First-principles data

According to DFT-PBE, a free-standing 2D crystal of Sb2Te3 has a computed lowest direct bandgap of 0.807 eV.
According to HSE06@PBE, Al2SeS (P-6m2) has a computed lowest direct bandgap of 3.083 eV.
According to DFT-PBEsol, MgZn2O3 (P3m1, #156) (P3m1 ordering, 33% unlike pairs) has a computed lowest direct bandgap of 1.215 eV. In experiments on MgZn2O3 (alloy, P63mc), the band gap is 3.99 eV (film, optical transmission).
According to PBE0, TiO2 (Fd-3m, #227) (biaxial ε∥ = +2.4%, (001) plane) has a computed lowest direct bandgap of 5.585 eV. As measured, unstrained TiO2 (anatase, I41/amd) has a smallest direct gap of 3.98 eV (experiment quoted from earlier work).
At the PBE0 level, InN (F-43m, #216) (biaxial ε∥ = -2.4%, (001) plane) shows a computed lowest direct bandgap of 1.031 eV. When unstrained InN (zincblende, F-43m) is measured, the band gap is 0.61 eV (direct).
According to DFT-HSE06, KMgLaH6 (P3m1, #156) has a computed lowest direct bandgap of 3.835 eV.
According to DFT (LDA), GeSiN2O (Cc, #9) (biaxial ε∥ = -3%, (010) plane) has a computed lowest direct bandgap of 4.494 eV.
At the DFT-PBEsol level, KFeSe2 (C2/c, #15) (biaxial ε∥ = +1%, (001) plane) shows a computed lowest direct bandgap of 0.534 eV.
According to DFT-HSE06, ordered PbTi0.5Hf0.5O3 (I4mm, #107) has a computed lowest direct bandgap of 4.183 eV.
At the DFT-HSE06 level, GaAlO3 (R3c, #161) (under uniaxial strain of -0.5% in the [1-100] direction) shows a computed lowest direct bandgap of 5.884 eV. In the lab, GaAlO3 (alloy, R-3c) shows a band gap of 6.45 eV (film, XPS energy-loss onset).
According to DFT-PBE, ordered Hf0.5Zr0.5O2 (R-3m, #166) has a computed lowest direct bandgap of 3.787 eV.
At the PBE0@PBE level, zinc-blende GaAs (F-43m) shows a computed lowest direct bandgap of 1.514 eV. Experiment gives it a band gap of 1.4 eV (300 K).
At the GW (G₀W₀@PBE) level, rocksalt BN shows a computed lowest direct bandgap of 6.787 eV. In the lab, BN (hexagonal layered, P63/mmc) shows a smallest direct gap of 6.36 eV (film, 300 K, photocurrent excitation spectroscopy).
According to HSE06@PBE, cubic BaZrO3 (Pm-3m) (-0.5% uniaxial strain along [111]) has a computed lowest direct bandgap of 5.205 eV. Experimentally, unstrained BaZrO3 (cubic perovskite, Pm-3m) has a smallest direct gap of 4.86 eV (UV-visible transmittance).
According to HSE06@PBE, InGa3Al2N6 (R3, #146) (biaxial ε∥ = -3%, (0001) plane) has a computed lowest direct bandgap of 3.477 eV.
At the PBE0@PBE level, Na3YCl6 (R-3, #148) shows a computed lowest direct bandgap of 7.808 eV.